{"formula": "orthorhombic Ag2GeTe3", "sg": "#44", "xc": "TPSS", "near-Fermi-level density of states (DOS, window half-width ≈ 0.2 eV) [states/eV per atom]": 0.194}
{"formula": "hexagonal GeSiC2", "sg": "#187", "case": "at 1.5 GPa", "xc": "HSE06+D3(BJ)", "theoretical bandgap energy [eV]": 2.14}
{"formula": "orthorhombic Ca2BaO3", "sg": "#71", "xc": "DFT (PBEsol)", "transverse sound velocity v_t of the polycrystalline aggregate [km/s]": 2.899, "elastic-constant Debye temperature T_D [K]": 378.7}
{"formula": "GaCl3", "sg": "P-1", "case": "at 3 GPa", "xc": "r2SCAN+D3(BJ)", "remark": "doubtful", "lowest Γ-point phonon frequency excluding acoustic modes (imaginary reported as negative) [cm-1]": 47.97}
{"formula": "KRb3Sr4Bi4", "sg": "I4mm", "case": "+3.6% biaxial strain in the (001) plane", "xc": "DFT (PBEsol)", "lowest Γ-point phonon frequency excluding acoustic modes (imaginary reported as negative) [cm-1]": 15.98}
{"formula": "trigonal PdV2SrO8", "sg": "#147", "xc": "LDA+U", "ε_s": 19.1}
{"formula": "InCuAsO4", "sg": "I-4", "xc": "PBEsol+U", "remark": "doubtful: a missing or small moment may come from starting with too little spin, or none", "theoretical bandgap energy [eV]": 0.00}
{"formula": "orthorhombic Ca2PF", "sg": "#59", "case": "(001) biaxial strain, ε_∥ = +3%, ε_⊥ = 0", "xc": "hybrid DFT (HSE06)", "theoretical bandgap energy [eV]": 2.04}
{"formula": "rhombohedral ZnHgCd2Te4", "sg": "#160", "xc": "DFT (r2SCAN)", "remark": "without LO-TO splitting", "highest phonon wavenumber at q = 0 (without LO–TO splitting) [cm-1]": 179}
{"formula": "tetragonal CuAuPd2", "sg": "#123", "xc": "hybrid DFT (HSE06)", "atomic volume [Å^3/atom]": 15.0}
{"formula": "K2N3I", "sg": "P4/mbm", "xc": "hybrid DFT (HSE06)", "atomic volume [Å^3/atom]": 24.5}
{"formula": "trigonal TiZrHfN3", "sg": "#156", "xc": "DFT (r2SCAN)", "unit-cell edge length a [angstrom]": 3.160, "lattice constant c [angstrom]": 7.690, "ρ [g/cm^3]": 8.978, "average nearest-neighbour interatomic distance [angstrom]": 2.205}
{"formula": "orthorhombic CaBa", "sg": "#59", "xc": "PET-OMAD-S (machine-learned potential)", "enthalpy of formation [eV atom⁻¹]": 0.04}
{"formula": "trigonal Pt2HfSe5Te", "sg": "#156", "xc": "rVV10", "remark": "without LO-TO splitting", "highest phonon wavenumber at q = 0 (without LO–TO splitting) [cm-1]": 211}
{"formula": "rhombohedral V2NbC2", "sg": "#166", "xc": "DFT (r2SCAN)", "atomic volume [Å^3/atom]": 11.1}
{"formula": "α-cristobalite GeO2", "sg": "#92", "case": "under uniaxial strain of +1.5% in the [100] direction", "xc": "DFT (PBEsol)", "remark": "without LO-TO splitting", "highest phonon wavenumber at q = 0 (without LO–TO splitting) [cm-1]": 913, "lab value": "unstrained GeO2 (rutile-type, P42/mnm): highest zone-centre phonon = 873 cm⁻¹ (300 K, micro-Raman spectroscopy)"}
{"formula": "tetragonal ZnAg2Au", "sg": "#119", "case": "same cell size and shape as AuCu2Zn", "xc": "WC", "near-Fermi-level density of states (DOS, window half-width ≈ 0.2 eV) [states/eV per atom]": 0.246, "⟨v_F⟩ [10⁵ m/s]": 13.12}
{"formula": "L12 Ni3Cr", "sg": "#221", "xc": "AM05+SOC", "magnetic moment per atom [Bohr magnetons per atom]": 0.54}
{"formula": "monoclinic Ge4Sn3C", "sg": "#6", "xc": "MS-B86bl", "remark": "doubtful: it includes the strain energy of another functional's geometry", "enthalpy of formation [eV atom⁻¹]": 0.35}
{"formula": "cubic Al2CuIr", "sg": "#225", "xc": "DFT (r2SCAN)", "intrinsic resistivity at 300 K [uOhm cm]": 11.6}
{"formula": "tetragonal SnAl2ZnN4", "sg": "#121", "xc": "hybrid DFT (HSE06)", "enthalpy of formation [eV atom⁻¹]": -0.71}
{"formula": "monoclinic Th4N4Cl3F", "sg": "#8", "xc": "r2SCAN+SOC", "remark": "doubtful", "average electron effective mass [m_0]": 1.11}
{"formula": "LaScTa2O8", "sg": "C2", "xc": "DFT (r2SCAN)", "remark": "without LO-TO splitting", "highest phonon wavenumber at q = 0 (without LO–TO splitting) [cm-1]": 805}
{"formula": "orthorhombic AgLiS", "sg": "#67", "xc": "r2SCAN+D3(BJ)-ATM", "average high-frequency dielectric constant": 5.318, "static refractive index n(0) averaged over directions": 2.306}
{"formula": "MgHfIrIn", "sg": "F-43m", "xc": "hybrid DFT (HSE06)", "enthalpy of formation [eV atom⁻¹]": -0.59}
{"formula": "orthorhombic Ni3YSi2", "sg": "#65", "xc": "DFT (r2SCAN)", "near-Fermi-level density of states (DOS, window half-width ≈ 0.2 eV) [states/eV per atom]": 0.570, "polarization-averaged intraband plasma energy [eV]": 4.796, "ρ_0λ averaged over transport directions [10⁻¹⁶ Ω m²]": 10.36}
{"formula": "NaIrTe2", "sg": "P63/mmc", "case": "+1.5% biaxial strain in the (0001) plane, other dimensions held", "xc": "DFT (LDA)", "strain energy E_s [meV/atom]": 5.423, "average in-plane stress (σ_xx + σ_yy)/2 (tensile > 0) [GPa]": 2.238}
{"formula": "rhombohedral ZnGeS3", "sg": "#148", "xc": "DFT (r2SCAN)", "enthalpy of formation [eV atom⁻¹]": -0.45}
{"formula": "hexagonal Al3CuNiPdY3", "sg": "#174", "xc": "DFT (r2SCAN)", "near-Fermi-level density of states (DOS, window half-width ≈ 0.2 eV) [states/eV per atom]": 0.691}
{"formula": "La2RhPd", "sg": "Amm2", "xc": "OFR2", "theoretical bandgap energy [eV]": 0.00}
{"formula": "GaAlPSb", "sg": "Pmc21", "xc": "DD-r2SCANH", "theoretical bandgap energy [eV]": 1.01}
{"formula": "cubic BAs", "sg": "#216", "case": "biaxially strained by -1% in the (110) plane", "xc": "GFN1-xTB (tight binding)", "remark": "without LO-TO splitting", "highest phonon wavenumber at q = 0 (without LO–TO splitting) [cm-1]": 725, "lab value": "unstrained BAs (zinc blende, F-43m): highest zone-centre phonon = 697.7 cm⁻¹ (single crystal, Raman spectroscopy)"}